Computed values

LaAgSb2 (lanthanum silver antimonide) (P4/nmm) (8 GPa) was studied in PET-OMAD-S (machine-learned potential), where its volume equals 23.0 A^3/atom.
intermetallic Hf2Au (I4/mmm) (+2.4% biaxial strain in (001), no Poisson relaxation) was studied in PBEsol, where its ρ(300 K) equals 38.3 μΩ-cm.
Within PBEsol, potarite (PdHg) (P4/mmm) is found to have a bulk modulus B of 146 GPa.
In3AlAs4 (P-4m2) was studied in PBEsol, where its volume equals 26.8 A^3/atom.
WRuGe2 (Fm-3m) was studied in r2SCAN, where its DOS near EF (about ±0.2 eV) equals 1.087 states/eV per atom, its average vF equals 3.631 10⁵ m/s, its modulus of rigidity (Hill average) equals 33.62 GPa, its VRH-averaged elastic modulus E equals 95.97 GPa, its second-order elastic constant C11 equals 323.2 GPa and its second-order elastic constant C12 equals 169.3 GPa.
Within PBE, 3C-Ag is found to have a volume of 17.9 A^3/atom. When it is measured, the volume is 16.87 Å³/atom (diffraction).
NiRhAl2 (P4/mmm) was studied in PBEsol, where its direction-averaged ρλ equals 11.04 10⁻¹⁶ Ω m², its resistivity–mean free path product in the basal plane equals 11.56 10⁻¹⁶ Ω m², its ρλ figure of merit for c-axis transport equals 10.13 10⁻¹⁶ Ω m², its Poisson's ratio (Voigt–Reuss–Hill average) equals 0.305, its vL (polycrystal) equals 6.518 km s⁻¹ and its transverse elastic wave velocity in the polycrystal equals 3.452 km s⁻¹.
Within PBEsol, ZrSiC2 (P3m1) is found to have a ΔHf of -0.01 eV/atom.
zinc-blende AlAs (F-43m) (-3% uniaxial strain along [111]) was studied in HSE06@PBE, where its calculated electronic band gap equals 1.82 eV. Experimentally, unstrained AlAs (zincblende, F-43m) has a band gap of 2.15 eV (298 K).
Within mBJ, inverse perovskite AuK3O (-1.5% (001) biaxial strain) (remark: doubtful) is found to have a conduction-band effective mass of 0.51 m0.
Within PBEsol, intermetallic Pd3Sn (Pm-3m) (at the lattice parameters of Ni3Sn) is found to have a mean nearest-neighbour distance of 2.600 Å and a mean bond length between the Pd site and its 12 nearest neighbours of 2.600 Å.
GeSiC2 (P-4m2) was studied in B3LYP, where its calculated electronic band gap equals 3.17 eV.
intermetallic TaW2 (I4/mmm) (at the lattice parameters of TaNi2) was studied in EAM (force field) (remark: doubtful: it relaxed to a cell whose proportions differ from the given one's by over 8%), where its lowest ω_opt(Γ) (< 0 if imaginary) equals 227.2 cm^-1.
Within LDA, TaHfC2 (tantalum hafnium carbide) (P4/mmm) is found to have a volume of 11.3 A^3/atom.
Bi2O2Se (I4/mmm) (+1.5% (001) biaxial strain) was studied in r2SCAN, where its harmonic mean of the directional hole effective masses equals 0.522 m0. In experiments on unstrained Bi2O2Se (I4/mmm), the hole mass is 0.3 m_e (single crystal, transverse, ARPES).
C54 TiSi2 (4 GPa) was studied in LDA, where its volume equals 13.2 A^3/atom. Measurements on TiSi2 (Fddd) at ambient pressure find a volume of 14.14 Å³/atom (diffraction).